| Compound | Symmetry | Case | experiment | Functional | Remark | Theoretical electronic band gap [eV] |
|---|---|---|---|---|---|---|
| pyrite-type CdSe2 | Pa-3 | - | - | PBE | - | 0.59 |
| cubic HfNF(110) surface | F4̄3m, #216 | film thickness 5.4 Å | - | HSE06@PBE | - | 4.03 |
| orthorhombic Y₂Sc₃N₅(010) surface | Immm, #71 | film thickness 7.0 Å | - | PBEsol | doubtful: the gap is so narrow that the bands may be crossed or inverted | 0.11 |
| Te-I(101̄1) surface | - | film thickness 9.5 Å | bulk Te (P3221): band gap 0.33 eV | HSE03 | doubtful: the step to a band edge, which was taken from another method's bands, may not hold here | 0.30 |
| monoclinic ordered BiSbS₁.₅TeSe₀.₅ | Cm, #8 | nanosheet, 1 monolayer | - | SCAN | - | 0.87 |
| SrCd | - | (110) surface slab, around 11 angstroms thick, outermost strontium swapped out for lanthanum | - | optB88-vdW | - | 0.00 |
| InBi | P4/nmm | (001) surface, 15.0 Å film | - | PBE | - | 0.00 |
| cubic CaF₂(111) surface | - | film thickness 18.8 Å | bulk CaF2 (Fm-3m): band gap 11.6 eV (band edge from absorption shoulder above the 11.2 eV exciton peak, VUV optical spectroscopy) | HSE06@PBE | - | 8.80 |
| tetragonal SnPb₃O₄ | I4mm, #107 | nanosheet, 1 monolayer | - | PBE0@PBE | - | 3.96 |
| orthorhombic Cd₃SSe₂ | Cmc2₁, #36 | - | - | PW91 | - | 0.63 |
| B2 CsI(110) surface | - | film thickness 6.6 Å | bulk CsI (Pm-3m): band gap 6.2 eV | HSE06 | - | 4.32 |
| zinc-blende AlAs | - | - | band gap 2.16 eV | HSE06@PBE | - | 2.15 |
| hexagonal MoB₂ | P6₃/mmc, #194 | - | MoB2 (phase not stated): band gap 0 eV (a metal, no gap) | PBEsol | - | 0.00 |
| GaAlNAs | R3m | - | - | PBE | - | 0.00 |
| monoclinic KO3Cl | P21/m | - | band gap 8.0 eV (reflection and photoemission yield spectra) | HSE06@PBE | - | 7.21 |
| α-cristobalite GeO₂(001) surface | - | film thickness 5.5 Å | bulk GeO2 (rutile, P42/mnm): band gap 4.68 eV (10 K, optical absorption) | PW91 | - | 1.96 |